Q: What does PBEsol give for ScBN2 in Pmn21?
A: The atomic volume is 8.6 Å3/atom.

In the lab, Nb5Si3 (I4/mcm) shows a volume of 15.91 Å³/atom (diffraction).
Q: What does LDA give for pentaniobium trisilicide in P6₃/mcm?
A: The atomic volume is 15.7 Å3/atom.

Q: What does PBE give for GaNiPr in Pnma?
A: The atomic volume is 19.5 Å3/atom.

Q: What does PBE give for InScYN₃ in P3̄m1 ((0001) plane strained biaxially by +1%)?
A: The atomic volume is 13.3 Å3/atom.

Task: estimate the PBE+U result for BaSrMnO4 in Pna21.
Answer: atomic volume 16.9 Å3/atom

Task: estimate the PBE result for Cr₂ScLiO₄ in Pmmm.
Answer: atomic volume 10.6 Å3/atom

Q: What does RPBE give for MgBaF₂Cl₂ in Cm?
A: The atomic volume is 23.7 Å3/atom.

In the lab, Cu (Fm-3m) shows a volume of 11.81 Å³/atom (diffraction).
Task: estimate the MEAM (force field) result for copper.
Answer: atomic volume 11.8 Å3/atom

Task: estimate the PBE result for Zr₂CaBaO₆ in I4̄2m.
Answer: atomic volume 14.2 Å3/atom

Task: estimate the r²SCAN result for ordered PbSe₀.₄Te₀.₆ in R3̄m.
Answer: atomic volume 32.6 Å3/atom

Q: What does LDA give for ordered Sn₀.₅Ge₀.₂₅Si₀.₂₅ in C2/m ((100) plane strained biaxially by +3%)?
A: The atomic volume is 27.4 Å3/atom.

Q: What does LDA give for CdSnO₂ in Cm?
A: The atomic volume is 15.3 Å3/atom.

Task: estimate the PET-OMat-S (machine-learned potential) result for Fe₂LaCeGe₂ in P4mm.
Answer: atomic volume 20.1 Å3/atom

Q: What does PBEsol give for In₆P₅As in C222 ((001) plane strained biaxially by -1.2%)?
A: The atomic volume is 25.6 Å3/atom.

Task: estimate the PBE+D3(BJ) result for zinc selenogallate in Fmm2.
Answer: atomic volume 24.1 Å3/atom

When unstrained KYS2 (R-3m) is measured, the volume is 25.54 Å³/atom (293 K, diffraction).
Task: estimate the PBE result for KYS2 in R-3m (+3% uniaxial strain along [1-100]).
Answer: atomic volume 26.6 Å3/atom